α-SnO [P4/nmm] / HSE / calculated min. direct gap: 2.71 eV; vs experiment: smallest direct gap 2.27 eV
monoclinic Sn$_{2}$Zn$_{2}$As$_{3}$N [No. 5] / HSE / calculated min. direct gap: 0.28 eV / calculated E$_{g}$ (with SOC): 0.25 eV
LiNO3 [R-3c] / r²SCAN / calculated min. direct gap: 4.03 eV
triclinic GdLu$_{7}$Mo$_{11}$O$_{48}$S [No. 1] / HSE / calculated min. direct gap: 5.35 eV
Cu2ZnSnTe2Se2 [C2] / HSE / calculated min. direct gap: 0.60 eV
rhombohedral SnCaTe$_{2}$ [No. 166] / r²SCAN+rVV10 / calculated min. direct gap: 1.32 eV
Ag6Re2O8TeSe [P21] / HSEsol / calculated min. direct gap: 1.87 eV / calculated E$_{g}$ (with SOC): 1.86 eV / crystallographic density D$_{x}$: 6.28 g/cm^3 / decomposition energy ΔE$_{d}$ (compound minus competing phases): 68 meV/atom
gamma-magnesium orthogermanate / HSE / calculated min. direct gap: 5.22 eV / calculated E$_{g}$ (with SOC): 5.21 eV; vs experiment: Mg2GeO4 (spinel, Fd-3m): optical gap 5.1 eV (film, spectroscopic ellipsometry)
In₂GaAlAs₄ [No. 160] / HSE / calculated min. direct gap: 0.82 eV / calculated E$_{g}$ (with SOC): 0.69 eV
chalcopyrite CdSnAs2 [I-42d] / HSE / calculated min. direct gap: 0.27 eV / calculated E$_{g}$ (with SOC): 0.19 eV; vs experiment: band gap 0.26 eV, band gap 0.26 eV (chalcopyrite)
orthorhombic GaZnAgTe$_{3}$ [No. 20] / HSE / calculated min. direct gap: 1.46 eV / calculated E$_{g}$ (with SOC): 1.19 eV
monoclinic SnZnCs$_{2}$S$_{4}$ [No. 5] / r²SCAN+rVV10 / calculated min. direct gap: 2.99 eV